First-principles data

| formula | space group | case | theory | remark | result | lab value |
|---|---|---|---|---|---|---|
| orthorhombic GaS | Pnnm | - | mTASK | - | calculated band gap 2.91 eV | GaS (beta polytype, hexagonal, P63/mmc): band gap 2.59 eV (77 K) |
| rhombohedral CdO₃Sn | - | P_Cd, 1 in 8 | r2SCAN+rVV10 | doubtful | calculated widest gap near the Fermi level 0.948 eV | undoped CdO3Sn (ilmenite, R-3): band gap 3.07 eV |
| monoclinic Co₄NbTi | C2/m | neutral Nᵢ, 36-atom cell | SOGGA | - | density of states within about 0.4 eV of the Fermi level 1.235 states/eV per atom | - |
| orthorhombic AgCa₂ | Pnma | (110) surface plane, 7.1 Å film | MVS | - | work function 2.91 eV | - |
| cubic BaNbO₃ | - | - | PBEsol+DMFT | - | largest lasting moment of a d shell in the paramagnet 0.193 μB; largest instantaneous moment of a d shell 1.485 μB | - |
| monoclinic Pd₂Pt₄V | C2/m | (110) surface plane, 10.5 Å film | GGA-PBEsol | - | density of states within about 0.2 eV of the Fermi level 0.923 states/eV per atom | - |
| Ba2CoSi2O7 | C2/c | F substituting for O (site 2 of 4), 1 in 28 | r2SCAN+rVV10 | - | net spin moment of the cell 11 μB; largest spin moment on one atom 2.559 μB | - |
| CaO₃Sn | - | slab cut parallel to the (110) plane, about 12 Å thick (on the ordered crystal's own axes), with Pb for the outermost Ca | MS1 | - | ionization potential 5.95 eV | - |
| rhombohedral Ba₂NbO₆Tl | R-3 | - | DFT-LDA | - | calculated widest gap near the Fermi level 2.182 eV; calculated gap between filled and empty levels 2.182 eV | - |
| monoclinic CdPSb | C2 | (100) surface plane, 8.8 Å film | DFT-LDA | - | ionization potential 5.05 eV | - |
| MoCoGa | F-43m | (110) surface, 5.9 Å film | HISS | doubtful: it includes the strain energy of another functional's geometry | surface energy 2.93 J/m² | - |
| orthorhombic Cu₃O₅Sr₂ | Cmmm | (100) surface plane, 7.8 Å film | GGA-PBEsol | - | density of states within about 0.2 eV of the Fermi level 0.768 states/eV per atom | - |
| orthorhombic Al₄BaGe₄Sr | Cmmm | - | r²SCAN | doubtful: it relaxed to a cell whose proportions differ from the given one's by over 8% | density of states within about 0.4 eV of the Fermi level 0.174 states/eV per atom | - |
| hexagonal Mg₃Pd | P6₃/mmc | (11-20) surface plane, 4.6 Å film | HSE | doubtful: it includes the strain energy of another functional's geometry | surface energy 0.78 J/m² | - |
| Mg2PtPd3 | Cmmm | (100) surface, 6.0 Å film | v2-sregTM | - | work function 4.60 eV | - |
| monoclinic ordered GaP₀.₆As₀.₄ | C2 | (100) surface plane, 13.1 Å film | r²SCAN | - | surface energy 1.27 J/m² | - |
| orthorhombic Al₄Pt₂TaTi | Pmm2 | - | AM05 | - | calculated band gap 0.00 eV | - |
| stannite Cu₂GeSe₄Zn | I-42m | Sn_Zn, 1 in 4 | r²SCAN | - | substitution energy 2.00 eV | - |
| monoclinic Pt₃S₅Se | Cm | isolated sheet, 2 layers | r2SCAN+rVV10 | - | hole mass (harmonic mean over directions) 0.766 m_e | - |
| tetragonal As₂ScY₂ | P4/mbm | P_As, 1 in 12 | GGA-PBEsol | - | substitution energy -0.19 eV | - |
| Sc5SbTe5 | P-1 | neutral Te-on-Sc antisite (site 2 of 3), 33-atom cell | HSE | - | density of states within about 0.4 eV of the Fermi level 0.177 states/eV per atom | - |
| monoclinic Mo₃S₄Se₆W₂ | Cm | isolated sheet, 1 layer | r2SCAN+D3(BJ) | - | ionization potential 5.66 eV | - |
| rhombohedral Ag₂Al₃Cu₂ | R3m | Pd_Cu (next to 6 Al and 6 Cu), 1 in 8 | r²SCAN | - | lattice constant a 2.837 Å; lattice constant c 45.17 Å; mean distance from the doped site to its 12 nearest neighbours 2.719 Å; change in volume per atom 0.423 % | - |
| Rb2Te5 | C2/m | (001) surface, 10.2 Å film | r2SCAN+rVV10 | - | electron affinity 2.67 eV | - |